Computed values

Q: What does LDA give for a neutral native Ga interstitial in Al4GaP5 (No. 44) (30 atoms per supercell, pure elements as reference) (remark: doubtful: it includes the strain energy of another functional's geometry)?
A: The ΔEf is 3.1 eV.

Task: estimate the r2SCAN+D3(BJ) result for Cl at the Se position in BiSb3SeTe5 (No. 160) (1 of 4 replaced).
Answer: a-axis lattice constant 4.305 angstrom, c 60.64 angstrom, average of the 3 shortest interatomic distances from the doping site 2.982 angstrom and relative change in mean atomic volume 0.717 %

Q: What does PBEsol give for the (11-20) surface of Cr2NCl (P3m1) (4.7 Å film) (remark: doubtful)?
A: The ionization potential (IP) is 4.6 eV.

Q: What does GFN1-xTB (tight binding) give for In12P6As3Bi2Sb (P1)?
A: The volume per atom is 30 Å³ per atom.

Q: What does PBEsol give for AlAsPTl(11-20) surface (No. 156) (film thickness 4.1 Å)?
A: The electron affinity (EA) is 3.9 eV.

Task: estimate the PBEsol result for N at the O position (site 1 of 4) in HfO8Si2Zr (No. 115) (dopant: N, 12.5%).
Answer: net spin magnetisation per cell 1 Bohr magnetons and maximum atom-resolved spin moment 0.529 Bohr magnetons

Q: What does LDA give for a neutral N vacancy defect (site 1 of 3) in Al5GaN6 (No. 157) (supercell size: 36 atoms) (remark: doubtful: the moment doesn't fit the electron count, so bands are partly filled on this k-mesh)?
A: The net spin magnetisation per cell is 0.775 Bohr magnetons and the maximum atom-resolved spin moment is 0.256 Bohr magnetons.

Q: What does PBE give for As4Ge3 (No. 215)?
A: The G_VRH is 28.17 GPa, the Young's modulus (Voigt–Reuss–Hill average) is 70.50 GPa, the elastic stiffness coefficient c11 is 76.44 GPa, the elastic stiffness coefficient c12 is 32.69 GPa, the elastic stiffness coefficient c44 is 33.36 GPa and the polycrystalline Poisson's ratio ν (Hill average) is 0.252.

Q: What does r²SCAN give for a neutral As-on-P antisite (site 1 of 2) in AsGa6P2Sb3 (No. 6) (supercell size: 24 atoms)?
A: The calculated energy gap between occupied and unoccupied states is 0.024 eV.

Q: What does HSE06 give for Pb at the Sb position in a sheet of BiSbTe3 (doped with 25% lead, biaxially strained in-plane by +3%)?
A: The work function Φ is 5.5 eV.

Q: What does rev-vdW-DF2 give for a (001) film of PbS (about 12 Å thick, with Sn for the outermost Pb)?
A: The ionization potential (IP) is 4.7 eV.

Task: estimate the WC result for Ge4SSnTe4(010) surface (No. 8) (film thickness 8.4 Å).
Answer: electron affinity (EA) 4.0 eV

Task: estimate the Stillinger-Weber (force field) result for Se2Te3Zn5 (No. 160).
Answer: elastic stiffness coefficient c44 22.99 GPa, polycrystalline Poisson's ratio ν (Hill average) 0.323, polycrystalline P-wave velocity 4.406 km s⁻¹, transverse acoustic velocity vT in polycrystalline form 2.255 km s⁻¹ and elastic-constant Debye temperature TD 253.6 K

Q: What does PBE0@PBE give for a (001)-oriented slab of AlN (with a thickness of about 10 Å)?
A: The calculated band gap is 5.1 eV.

Task: estimate the PBE result for a 2D form of Cd2Cl6Hg.
Answer: a-axis lattice constant 3.925 angstrom, b-axis lattice constant 20.45 angstrom and thickness between the outermost atoms 2.921 angstrom

Q: What does PBEsol give for Al2GaIn3N6(010) surface (No. 8) (film thickness 5.0 Å)?
A: The electron affinity (EA) is 4.5 eV.

Task: estimate the LDA result for a neutral S vacancy defect in Ge2STe (No. 8) (36 atoms per supercell, pure elements as reference).
Answer: ΔEf 2.4 eV

Q: What does PBE give for orthorhombic MnP(001) surface (No. 62) (film thickness 8.8 Å)?
A: The mean nearest-neighbour (NN) spacing is 2.274 angstrom, the film thickness (nucleus to nucleus) is 8.015 angstrom and the shortest interatomic distance is 2.242 angstrom.

Task: estimate the SevenNet-l3i5 (machine-learned potential) result for BaO6SnSrTi (No. 25).
Answer: bulk modulus K 133 GPa

Q: What does MACE-MPA-0 (machine-learned potential) give for C2Si (No. 156)?
A: The volume per atom is 9 Å³ per atom.

Task: estimate the PBEsol result for Br2Cl3Na5(100) surface (No. 12) (film thickness 18.2 Å).
Answer: γ_surf 0.2 J/m^2

Task: estimate the r2SCAN+D4 result for AsIn2P(11-20) surface (No. 160) (film thickness 10.6 Å).
Answer: ionization potential (IP) 5.2 eV

Task: estimate the PET-MAD-S 1.6 (machine-learned potential) result for AuCuSn2 (No. 58).
Answer: volume per atom 21 Å³ per atom

Task: estimate the r²SCAN result for Cl at the Br position in BrK (No. 221) (1 of 16 replaced).
Answer: a-axis lattice constant 3.963 angstrom, average of the 8 shortest interatomic distances from the doping site 3.387 angstrom and relative change in mean atomic volume -0.858 %

Task: estimate the PBEsol result for rocksalt MgS(001) surface (No. 225) (film thickness 10.4 Å).
Answer: γ_surf 0.5 J/m^2

Q: What does PBEsol give for ZrTiO4 (P21)?
A: The calculated direct band gap is 2.643 eV.
As measured, ZrTiO4 (alloy, Pbcn) has a band gap of 3.65 eV (diffuse reflectance at room temperature).

Q: What does PBE give for Co2NbSb2Sc(11-20) surface (No. 160) (film thickness 8.3 Å)?
A: The ionization potential (IP) is 4.1 eV.

Task: estimate the PBE result for VW(100) surface (No. 65) (film thickness 6.2 Å).
Answer: work function Φ 4.0 eV

Task: estimate the PBEsol result for LaO8ScTa2 (No. 21) (remark: doubtful).
Answer: electron effective mass m* 0.47 m_e

Q: What does HSE06@PBE give for the (110) surface of CaHF (F-43m) (5.8 Å film)?
A: The ionization potential (IP) is 5.5 eV.

Task: estimate the AM05 result for Ba at the Cs position in Au3CsO2 (No. 164) (dopant: Ba, 16.7%).
Answer: calculated largest energy gap near the Fermi level 1.346 eV and calculated energy gap between occupied and unoccupied states 0.000 eV

Task: estimate the PBE+D3(BJ) result for a neutral S-on-Mo antisite in Mo2NbS8Ta (No. 187) (supercell size: 36 atoms).
Answer: electronic density of states near the Fermi level (within about 0.4 eV) 0.414 states/eV per atom